Computed values

1. Cs4RbMnS4 (I222): DFT (PBE) net moment 0.0 μB per atom
2. Mg3Bi6Te2Br8 (P-1): r2SCAN+rVV10 volume 32 Å³ per atom
3. VPu2CrO6 (P2_1/c): PBE+U largest atomic moment 4.23 μB, magnetisation 0.89 T, size of the spin polarisation at Fermi level 100 %, lead of parallel spins over the best other order -34 meV per magnetic atom
4. InY2NaTe4 (C2/m): HSEsol theoretical least direct gap 1.44 eV, density 5.38 g/cm³
5. Cr3Si11O16Se9 (P-3m1): r2SCAN+rVV10 largest atomic moment 2.89 μB, magnetisation 0.00 T, lead of parallel spins over the best other order -27 meV per magnetic atom
6. uranyl dihydroxide (P2_1/c), no spin: r2SCAN+rVV10 volume 13 Å³ per atom [measured: UO2(OH)2 (Pbca): volume 12.59 Å³/atom (diffraction)]
7. TiVO3 (Pnma): DFT (PBE) net moment 0.0 μB per atom
8. LiTcIr2 (P-6m2): r2SCAN meta-GGA shear modulus 95 GPa, Young's modulus 245 GPa
9. SnPdRh2 (Fm-3m): r2SCAN meta-GGA energy of formation -0.3 eV per atom
10. BiLiP2O7 (P1): r2SCAN meta-GGA electronic permittivity by r2SCAN 3.15
11. NpSe (Fm-3m): r2SCAN+rVV10 energy of formation -1.7 eV per atom
12. SnGe4Te5 (R3m): r2SCAN+rVV10 volume 28 Å³ per atom
13. CrMgK2F6 (P4/mmm): r2SCAN meta-GGA net moment 0.0 μB per atom
14. MnNiLiO4 (Imma), u: 12.0, double counting: following, kelvin: 600: PBEsol+DMFT at 600 K with U = 12 eV, paramagnetic paramagnet's largest lasting local moment along one axis by DMFT 3.0 μB, largest instantaneous local moment along one axis by DMFT 3.15 μB
15. CrCuF6 (R-3): HSE06 hybrid DFT band gap by HSE06 1.73 eV
16. ScTh2H6 (P-3m1): r2SCAN+rVV10 shear modulus 34 GPa, Young's modulus 91 GPa
17. SnSb3 (P-4m2): r2SCAN meta-GGA density 6.96 g/cm³, energy above competing phases 138 meV/atom, cohesive energy 2.59 eV/atom, states at Fermi level 0.51 per eV per atom
18. Rh8Ni12V3B6 (Fm-3m): r2SCAN meta-GGA density 9.32 g/cm³, energy above competing phases -25 meV/atom, cohesive energy 5.57 eV/atom, states at Fermi level 0.59 per eV per atom
19. Pd5BaGe3 (Cmcm): r2SCAN meta-GGA net moment 0.0 μB per atom
20. nickel(II) molybdate (I4_1md): a learned potential, on a structure that the potential relaxed and DFT didn't volume by a learned potential, on a structure that it relaxed and DFT didn't 10.63 Å³ per atom, formation energy by a learned potential, on a structure that it relaxed and DFT didn't -1.710 eV per atom, energy above rivals by a learned potential, on a structure that it relaxed and DFT didn't 82 meV per atom [measured: NiMoO4 (C2/m): formation enthalpy -251.3 kcal/mol (298 K)]
21. Mn2SrO4 (Ama2): DFT (PBEsol) largest atomic moment 2.90 μB, magnetisation 0.00 T, lead of parallel spins over the best other order -115 meV per magnetic atom
22. β-osmium tetraphosphide: r2SCAN+rVV10 net moment 0.0 μB per atom
23. Fe4KCsO7 (P312): r2SCAN meta-GGA volume 13 Å³ per atom
24. BeSO4 (P-43n): G0W0 with the Bethe-Salpeter equation (from r2SCAN) theoretical optical gap by G0W0 and the Bethe-Salpeter equation 9.21 eV, energy of the lowest direct exciton by G0W0 and the Bethe-Salpeter equation 9.21 eV, theoretical binding energy of the exciton that the optical gap counts 1.50 eV